{"compound": "orthorhombic MgB2C6", "space_group": "#64", "method": "r²SCAN", "average volume per atom [Å³ per atom]": 9.7}
{"compound": "Be3Sb2P4", "space_group": "P21/m", "method": "r2SCAN+rVV10", "average volume per atom [Å³ per atom]": 19.1}
{"compound": "hexagonal CoMo2As3", "space_group": "#187", "method": "r2SCAN+rVV10", "average volume per atom [Å³ per atom]": 15.2}
{"compound": "Mo2CrSi2", "space_group": "P4/mbm", "method": "r²SCAN", "average volume per atom [Å³ per atom]": 14.0}
{"compound": "hexagonal Pb3Zr5Si", "space_group": "#193", "method": "r²SCAN", "average volume per atom [Å³ per atom]": 22.0}
{"compound": "monoclinic RuRhBiO6", "space_group": "#5", "method": "r2SCAN+rVV10", "average volume per atom [Å³ per atom]": 11.6}
{"compound": "tetragonal Ga4Fe10V5Ge", "space_group": "#87", "method": "r²SCAN", "average volume per atom [Å³ per atom]": 12.1}
{"compound": "Sn2Ge", "space_group": "C2/m", "method": "r²SCAN", "average volume per atom [Å³ per atom]": 30.9}
{"compound": "Ca2RuIn", "space_group": "R-3m", "method": "r²SCAN", "average volume per atom [Å³ per atom]": 26.7}
{"compound": "ZrO2", "space_group": "P42/nmc", "method": "r²SCAN", "average volume per atom [Å³ per atom]": 11.3, "experiment": "volume = 11.16 Å³/atom (diffraction)"}
{"compound": "CaBi2SnO8", "space_group": "P2", "method": "r²SCAN", "average volume per atom [Å³ per atom]": 13.3}
{"compound": "LaCuSiTe4", "space_group": "Ama2", "method": "r2SCAN+rVV10", "average volume per atom [Å³ per atom]": 30.1}
{"compound": "trigonal Bi2Ti3Li2Te2", "space_group": "#164", "method": "r²SCAN", "average volume per atom [Å³ per atom]": 23.6}
{"compound": "triclinic IrTiInO5", "space_group": "#2", "method": "r2SCAN+U", "average volume per atom [Å³ per atom]": 11.6}
{"compound": "orthorhombic Au3W2P6", "space_group": "#31", "system": "NM calculation", "method": "r2SCAN+rVV10", "average volume per atom [Å³ per atom]": 16.1}
{"compound": "orthorhombic Zn2PN3", "space_group": "#44", "method": "r²SCAN", "average volume per atom [Å³ per atom]": 10.4}
{"compound": "Ti5Te6", "space_group": "C2/c", "method": "r2SCAN+rVV10", "average volume per atom [Å³ per atom]": 24.2}
{"compound": "monoclinic ordered Ta0.5Nb1.5VSe8S", "space_group": "#6", "method": "r2SCAN+rVV10", "average volume per atom [Å³ per atom]": 21.0}
{"compound": "orthorhombic SnIrZr2", "space_group": "#62", "method": "r²SCAN", "average volume per atom [Å³ per atom]": 22.0}
{"compound": "triclinic Hg2Cu2O5", "space_group": "#2", "method": "r2SCAN+rVV10", "average volume per atom [Å³ per atom]": 14.0}
{"compound": "tetragonal SnTa", "space_group": "#141", "method": "r²SCAN", "average volume per atom [Å³ per atom]": 19.6}
{"compound": "orthorhombic Ga5BaSi3", "space_group": "#25", "method": "r²SCAN", "average volume per atom [Å³ per atom]": 21.7}
{"compound": "hexagonal Nb2MnN3", "space_group": "#189", "method": "r²SCAN", "average volume per atom [Å³ per atom]": 10.6}
{"compound": "monoclinic AgAuO2H2", "space_group": "#5", "method": "r2SCAN+rVV10", "average volume per atom [Å³ per atom]": 11.7}